B1 germanium carbide, under biaxial strain of -1.5% in the (001) plane; LAK; DOS near E_F (about ±0.2 eV): 0.365 states/eV per atom; average electron speed at the Fermi level: 6.728 10⁵ m/s; strain energy: 5.129 meV atom⁻¹; average in-plane stress (tensile positive): -5.654 GPa
ScGe2SbSe5 [P3m1]; DFT-LDA; calculated direct band gap: 0.569 eV
Ti4B3C [Pm], under biaxial strain of +1.6% in the (001) plane; DFT (PBE); length of lattice vector a: 4.610 Å; length of lattice vector b: 3.032 Å; unit-cell parameter c: 6.019 Å; crystal density: 4.656 g cm⁻³; ⟨d_NN⟩: 2.059 Å; minimum first-shell distance around B: 1.777 Å
intermetallic RuNiCu [Fmm2]; DFT (PBE); formation energy per atom: 0.3 eV atom⁻¹
corundum-type In2O3 [R-3c], +0.5% biaxial strain in the (10-10) plane; DFT (PBE); strain energy: 0.361 meV atom⁻¹; average in-plane stress (tensile positive): 1.091 GPa
rock-salt indium nitride; optB86b-vdW; Voigt-Reuss-Hill Poisson ratio ν_VRH: 0.254; longitudinal sound velocity v_l (polycrystalline): 6.007 km/s; transverse acoustic velocity v_T in polycrystalline form: 3.450 km/s; Debye temperature from elastic wave velocities: 487.6 K; vs experiment: InN (P63mc): Debye temperature = 660 K (calorimetric, fit over narrow temperature range, heat capacity Debye fit)
intermetallic TaNb3Co8 [P-4m2], under biaxial strain of -1% in the (001) plane; DFT-LDA; length of lattice vector a: 4.612 Å; unit-cell parameter c: 6.653 Å; crystal density: 10.93 g cm⁻³; ⟨d_NN⟩: 2.436 Å; minimum first-shell distance around Ta: 2.706 Å; d_max from Ta to its first coordination shell: 2.849 Å
Ni4GeSi [Pmmn], uniaxial strain ∥ [010]: +1.6%; DFT (r2SCAN); atomic volume: 11 A^3/atom
InSb [P4/mmm]; DFT (PBEsol); atomic volume: 28 A^3/atom; vs experiment: InSb (F-43m): volume = 33.98 Å³/atom (diffraction)
K2ClBr [P4/mmm], under an applied pressure of 3 GPa; DFT (PBE); atomic volume: 30 A^3/atom
intermetallic Fe6PtNi [P4/mmm], under biaxial strain of +2% in the (001) plane; PET-OMat-S (machine-learned potential) (remark: doubtful: it relaxed to a cell whose proportions differ from the given one's by over 8%); atomic volume: 12 A^3/atom
strontium titanium tin oxide Sr2TiSnO6 [Pmm2], under an applied pressure of 5 GPa; PW91; calculated E_gap: 2.2 eV
In2NP [R3m], under biaxial strain of -1% in the (0001) plane; DFT (PBE); atomic volume: 21 A^3/atom
HfZrGe2O8 [I-4]; DFT (PBEsol) (remark: doubtful); directionally averaged hole effective mass (harmonic mean): 1.392 mₑ
Mg3Zn5O8 [C2]; MACE-MPA-0 (machine-learned potential); formation energy per atom: -2.0 eV atom⁻¹
V2SiN2S2 [P-6m2], under biaxial strain of -2.4% in the (0001) plane; DFT (PBEsol) (remark: without LO-TO splitting); top zone-centre optical mode: 1021 cm-1